Formula, Space group, Case, Method, Remark, Result, measured
yttrium orthoniobate, "P2_1, no. 4", "(001) face, 15.8 Å film", MACE-MPA-0+D3(BJ) (machine-learned potential), -, γ_surf 2.13 J/m², -
ditantalum pentoxide, "Cmmm, no. 65", "Nb replacing Ta, 1 in 8", HSE06@PBE, -, calculated largest spacing between adjacent energy levels near the Fermi level 3.852 eV; calculated gap between the highest occupied and lowest unoccupied levels 3.852 eV, undoped Ta2O5 (phase not stated): band gap 3.9 eV
Mo3NaS3, "P6_3/m, no. 176", -, SevenNet-0+D3(BJ) (machine-learned potential), -, min. optical phonon freq. at Γ (imag. as negative) 61.42 cm^-1, -
SnCuO2, "P4mm, no. 99", "nanosheet, 1 layer", PBE+D3(BJ), doubtful, "near-Fermi-level density of states (DOS, window half-width ≈ 0.2 eV) 0.249 states/eV per atom", -
TaHfC2, "R-3m, no. 166", "N replacing C, 12.5% N", LDA, -, "near-Fermi-level density of states (DOS, window half-width ≈ 0.4 eV) 0.268 states/eV per atom", -
Al7Cu, "Cmmm, no. 65", "neutral Cu-on-Al antisite defect (next to 12 Al), 32-atom cell", PBE, -, mean outward displacement of first-shell atoms from the defect site -0.041 Å; maximum host-atom displacement 0.056 Å, -
Mg2Cd4S3Se3, "P-3m1, no. 164", "As replacing S (next to 6 Mg), 1 in 9", PBE, doubtful, substitution energy E_sub 2.71 eV, -
In2Ga3As5, C2, -, MACE-MPA-0 (machine-learned potential), -, B_0 56 GPa, -
Al3As2Sb, "Imm2, no. 44", "(100) face, 8.3 Å film", PBEsol, -, ionization potential (IP) 5.22 eV, -
Sn6Ge3Si5, "P1, no. 1", -, r2SCAN, -, unit-cell edge length a 4.210 Å; lattice constant b 9.492 Å; unit-cell edge length c 10.25 Å, -
NiMnSe2, "R3m, no. 160", "nanosheet, 2 layers", rev-vdW-DF2, -, "near-Fermi-level density of states (DOS, window half-width ≈ 0.2 eV) 0.526 states/eV per atom; spin polarization near the Fermi level 47.57 %; largest single-site spin moment (m_max) 3.186 μ_B", -
cadmium monosulfide, -, "slab cut parallel to the (110) plane, about 10 Å thick, with O for the outermost S", HSE06@PBE, -, conduction band minimum below the vacuum level 4.47 eV, -
2H-WSSe, P63mc, "sheet, 2 layers", r2SCAN+D3(BJ), -, energy of cleavage 0.52 J/m², -
Ta3ZrHf2N6, "P3m1, no. 156", "S replacing N (site 6 of 6), 1 in 24", PBEsol, -, "near-Fermi-level density of states (DOS, window half-width ≈ 0.4 eV) 0.301 states/eV per atom", -
potassium bismuth disulfide, "R-3m, no. 166", "(11-20) face, 12.3 Å film", PBEsol, -, calculated direct band gap 1.799 eV, "bulk KBiS2 (alloy, Fm-3m): band gap 1.23 eV (diffuse reflectance)"
VMnLiO4, "Cmcm, no. 63", -, PBEsol, not the ground state, V/N 10.9 A^3/atom, "volume 11.45 Å³/atom (297 K, diffraction)"
cadmium metasilicate, "C2/m, no. 12", "(100) face, 20.2 Å film", PBE, -, γ_surf 0.08 J/m², -
Be2CdZnTe3Se, Cm, "(010) surface, 4.1 Å film", PBEsol, -, ionization potential (IP) 5.63 eV, -
Si2CGe, "R3m, no. 160", "(11-20) face, 6.8 Å film", r2SCAN, doubtful: it includes the strain energy of another functional's geometry, γ_surf 0.61 J/m², -
W2MoReS8, Pm, "sheet, 2 layers", PBE+D3(BJ), -, energy of cleavage 0.61 J/m², -
ordered InBr0.75Cl0.25, "Cm, no. 8", -, LDA, -, electron band mass 0.23 m_0, -
sinoite (disilicon dinitride oxide), -, "(010) face, 8.3 Å film", GLLB-SC, -, calculated direct band gap 5.924 eV, -
cadmium tin diarsenide, "R-3m, no. 166", -, PBEsol, -, "near-Fermi-level density of states (DOS, window half-width ≈ 0.4 eV) 0.507 states/eV per atom", -
chalcopyrite copper aluminium disulphide, -, "(110) face, 3.7 Å film", PBEsol, -, ionization potential (IP) 5.93 eV, -